Simulation summary

Within HSE, tetragonal HfO2 (+4.5% strain along [001], no Poisson relaxation) is found to have a calculated electronic band gap of 6.44 eV. When unstrained HfO2 (phase not stated) is measured, the band gap is 5.8 eV (approximate).

TiNb2V [F-43m] was studied in MACE-MPA-0 (machine-learned potential), where its GH equals 8.27 GPa, its E_VRH equals 24.29 GPa, its second-order elastic constant C11 equals 176.2 GPa, its second-order elastic constant C12 equals 101.1 GPa, its second-order elastic constant C44 equals 0.68 GPa and its Voigt-Reuss-Hill Poisson ratio ν_VRH equals 0.468.

Within optB88-vdW, Al1 Ga1 N4 Sc2 [P2/m] (+2% strain along [100], no Poisson relaxation) is found to have a calculated Eg (direct) of 1.215 eV.

Within r²SCAN, Cu2 Hg1 Pb1 S4 [I-42m] (at p = 3 GPa) (remark: without LO-TO splitting) is found to have a maximum zone-center phonon frequency (no LO-TO splitting) of 315 1/cm.

Within r2SCAN+D4, Cs1 Cu1 Se1 [Cmcm] is found to have an average electron effective mass of 0.37 m0.

Within evGW0@r2SCAN, CsCaTlF4 [I4mm] is found to have a calculated electronic band gap of 7.47 eV.

Al5 C3 N1 [P6_3mc] ((0001) plane strained biaxially by -2%) was studied in GGA-PBEsol, where its volume per atom equals 10.9 Å^3/atom. When unstrained Al5 C3 N1 (P63mc) is measured, the volume is 11.22 Å³/atom (diffraction).

Within DD-RSH-CAM, Ge2 N4 Si1 [Fd-3m] is found to have a calculated electronic band gap of 3.67 eV.